Calculated properties

[GGA-PBEsol] WTiSe4 (space group P-6m2), neutral Se vacancy (next to 3 Ti), 24-atom cell: average DOS within approximately ±0.4 eV of the Fermi level = 0.309 states/eV per atom
[HSE] cadmium mercury sulfide (CdHgS₂) (space group R3m, no. 160): calculated largest energy gap near the Fermi level = 1.225 eV, calculated energy gap between occupied and unoccupied states = 1.225 eV
[HSE] PbAl2HfO6 (space group P-3m1), (11-20) surface, 5.2 Å film: EA = 2.38 eV
[GGA-PBEsol] bcc Fe (space group Im3̄m, no. 229), substitutional Mn atom, doped with 6.25% manganese: cell parameter a = 2.785 Å, mean dopant–neighbour distance over the 8 closest atoms = 2.402 Å, lattice volume change on a per-atom basis = -0.261 %
[GGA-PBEsol] rubidium copper oxide (RbCuO) (space group I4/mmm, no. 139), substitutional N impurity at the O site, doped with 25% nitrogen: cell parameter a = 9.459 Å, lattice constant c = 5.801 Å, mean dopant–neighbour distance over the 2 closest atoms = 1.784 Å, lattice volume change on a per-atom basis = 2.282 %
[r²SCAN] palladium telluride (PdTe₂) (space group Pa3̄, no. 205), neutral missing Pd atom, in the tellurium-rich limit, using a cell of 24 atoms (remark: doubtful: it includes the strain energy of another functional's geometry): E_form = 0.23 eV
[SevenNet-0 (machine-learned potential)] NiPt₅GeSi₅ (space group Pm, no. 6): G_VRH = 17.02 GPa, VRH-averaged elastic modulus E = 48.81 GPa, maximum phonon frequency at Γ (simulation cell) = 370.1 cm⁻¹
[PBE+D3(BJ)] V₂S₂SeTe (space group P3m1, no. 156), substitutional In impurity at the vanadium site (next to 3 Se and 3 Te), doped with 25% indium: average DOS within approximately ±0.4 eV of the Fermi level = 0.594 states/eV per atom, near-EF spin polarization = -15.30 %, net μ_spin per cell = 2.276 μB, maximum spin magnetic moment on a single atom = 0.764 μB
[GGA-PBEsol] zinc-blende InBi (1 1 0), film 7.1 angstroms in thickness: specific surface energy = 0.35 J/m2
[GGA-PBE] niningerite (MgS), (0 0 1) surface, film 7.8 angstroms in thickness: EA = 2.85 eV
[PBE+D3(BJ)] Hf2S2TeSe (space group P3m1), neutral Se-on-Te antisite (site 1 of 2), 36-atom cell, from the pure elements: E_form = -0.78 eV
[GGA-PBEsol] hcp Ni (101̄0), film 10.6 angstroms in thickness: specific surface energy = 2.35 J/m2 [observed: Ni (Fm-3m): mean surface energy 2.28 J/m²]
[LDA] In₂PBr (space group Pmn2₁, no. 31), 2D sheet, 2-layer (remark: doubtful: the k-points may have missed a band edge, or a crossing of bands): calculated min. direct gap = 0.943 eV
[HSE] strontium hafnium niobium oxide (Sr₂HfNbO₆) (space group P2₁/c, no. 14): calculated band gap = 0.00 eV
[r²SCAN] LaY4N5 (space group R-3m), O substituting for N (site 2 of 3), 1 in 15 (remark: doubtful): substitutional energy = -3.39 eV
[GGA-PBE] Hf₃ZrSe₄Te₄, 2D sheet (remark: doubtful: the cell and its end members may not have kept one structure): ΔE_mix vs. isostructural 2D HfSeTe and 2D ZrSeTe = -0.530 meV per atom
[PET-OMat-S (machine-learned potential)] Cd2Zn2S3Se (space group P3m1), neutral S vacancy (next to 4 Cd), 32-atom cell, from the pure elements: E_form = 2.60 eV
[PET-OMAD-S+D3(BJ) (machine-learned potential)] ZnO (space group F-43m): mean atomic volume = 11.6 Å³/atom [observed: ZnO (P63mc): volume 11.90 Å³/atom (298 K, diffraction)]
[HSE03] In₂CS (112̄0) (space group P3m1, no. 156), film 7.6 angstroms in thickness: EA = 4.17 eV
[WC] TaWN2 (space group Pmn21), (100) surface, 7.6 Å film: average DOS within approximately ±0.2 eV of the Fermi level = 0.395 states/eV per atom
[HSE06+D3(BJ)] InGaSe2 (space group Pm): calculated band gap = 1.22 eV
[GGA-PBEsol] gallium carbide (Ga₄C₃) (space group R3̄m, no. 166), neutral missing C atom (6-fold site), cell size N_atoms = 28: average nearest-neighbor outward relaxation at the defect site = -0.046 Å, maximum change in position of a host atom = 0.060 Å
[BLYP] zirconium platinum silicide (ZrPtSi₂) (space group Pmn2₁, no. 31), (1 0 0) surface, film 4.1 angstroms in thickness: average DOS within approximately ±0.2 eV of the Fermi level = 0.492 states/eV per atom
[r²SCAN] sodium cadmium arsenide (Na₅Cd₂As₃) (space group I4/mmm, no. 139), neutral missing Cd atom, cell size N_atoms = 30: average nearest-neighbor outward relaxation at the defect site = 0.127 Å, maximum change in position of a host atom = 0.509 Å